DFT results

[DFT (PBEsol)] orthorhombic ordered InTe0.5Se0.25S0.25 (space group No. 42): formation energy = -0.3 eV per atom
[DFT (PBEsol)] orthorhombic GeNi (space group No. 62): density = 8.313 g/cm³, mean distance to the nearest neighbour = 2.324 Å, lattice constant a = 5.351 Å, lattice constant b = 3.423 Å, lattice constant c = 5.729 Å, mean distance from the Ge site to its 7 nearest neighbours = 2.467 Å; vs experimental value: a = 5.381, b = 3.428, c = 5.811 Å (on the paper's own axes)
[MACE-MPA-0 (machine-learned potential)] rhombohedral MgNiFe4O8 (space group No. 160), -1.6% biaxial strain in the (0001) plane (remark: not the ground state): volume = 11 Å³ per atom
[DFT (PBE)] tetragonal MgSnS2 (space group No. 123): elastic constant C33 = 131.1 GPa, elastic constant C44 = 25.45 GPa, Poisson's ratio (Hill average) = 0.260, longitudinal speed of sound in a polycrystal = 5.172 km/s, transverse speed of sound in a polycrystal = 2.947 km/s, elastic Debye temperature = 349.2 K